Formula  Symmetry  System  Method  Remark  E_vac − E_VBM [eV]  experimental value
ferroelectric LiNbO₃ (112̄0)  R3c  7.8 Å slab  PBE  -  7.19  -
Pb7S6Se  C2/m  (110) surface, 8.3 Å film  r2SCAN+rVV10  -  4.87  -
galena (PbS)  Fm-3m  (001) surface, 14.9 Å film  revTPSS  -  4.31  PbS (Fm-3m): ionisation energy 5 eV (photoemission threshold)
CdCl2-type CoCl₂  -  ultrathin sheet, 2 ML  HSE06  -  8.25  -
CdTe (110)  -  4.7 Å slab  PBE  -  5.40  ionisation energy 5.78 eV ((110) face)
K₂BrI (110)  P4/mmm  14.8 Å slab  WC  -  5.02  -
Hf₂SnS₆  -  ultrathin sheet  HSE06@PBE  -  7.17  -
NaYF4  -  (11-20) film, about 8 Å thick ({110} on the underlying cubic axes)  PBEsol  -  7.38  -
orthorhombic CsPbBr3  Pnma  (010) surface, 4.7 Å film  PBE  -  6.34  CsPbBr3 (Pnma): ionisation energy 5.8 eV (film)
anatase HfO2  I41/amd  (001) surface, 7.8 Å film  PBE  -  5.91  -
anatase-type SnO2  I41/amd  (100) surface, 4.0 Å film  r²SCAN  -  7.66  SnO2 (P42/mnm): ionisation energy 7.9 eV (valence band maximum relative to vacuum)
InGaSe₂  P3m1  ultrathin sheet, 2 ML  optB86b-vdW  doubtful  5.88  -
YTeF  P4/nmm  (100) surface, 12.2 Å film  LDA  -  4.85  -
cubic SrCl₂ (111)  -  8.0 Å slab  PBEsol  -  7.23  -
CdBiS₂Br (010)  C2/m  8.0 Å slab  LDA  -  6.27  -
rutile GeO2  P42/mnm  (001) surface, 7.2 Å film  PBE  -  6.84  -
CsCaBr₃ (101̄0)  P6₃/mmc  6.7 Å slab  PBE0@PBE  -  7.36  -
Hf3S4Se2  Cm  sheet, 1 layer  LDA  -  6.04  -
InSe  R3m  ultrathin sheet, 2 ML  HSE06@PBE  -  6.00  -
wurtzite CdSe (101̄0)  -  14.9 Å slab  PBEsol  -  5.67  CdSe (P63mc): ionisation energy 6.65 eV
In₄AlP₅ (112̄0)  R3m  4.1 Å slab  LDA  -  5.72  -
alpha-SnO  -  ultrathin sheet, number of layers: 1  PBEsol+D3(BJ)  -  5.45  SnO (P4/nmm): ionisation energy 4.65 eV (film, p-type, measured in air, photoelectron spectroscopy in air)
ZnO (101̄0)  -  11.2 Å slab  PBE+D3+U  -  6.08  ionisation energy 8 eV ((10-10) face)
In₃Ga₂As₅ (100)  I4̄m2  8.5 Å slab  PBE  -  4.85  -
2H-WTe₂  -  ultrathin sheet, 2 ML  B3LYP  -  5.08  -
Al₂PSb (112̄0)  R3m  18.5 Å slab  HSE06  -  5.11  -
tetragonal scheelite BiVO₄ (001)  I4₁/a  11.6 Å slab  PBE+U  -  7.05  -
GeSSe  P3m1  sheet, 1 layer  PBE+D3(BJ)  doubtful  5.95  -
HgCd₂S₂Se (112̄0)  P3m1  8.4 Å slab  HSEsol  -  6.34  -
Sn₂AsBr  Pmn2₁  ultrathin sheet, number of layers: 1  LDA  -  5.38  -
Ge4S3Se5  C2  (100) surface, 15.3 Å film  PBE  -  5.75  -
BiSi₂NbO₈ (100)  I4̄m2  3.4 Å slab  PBEsol  -  6.48  -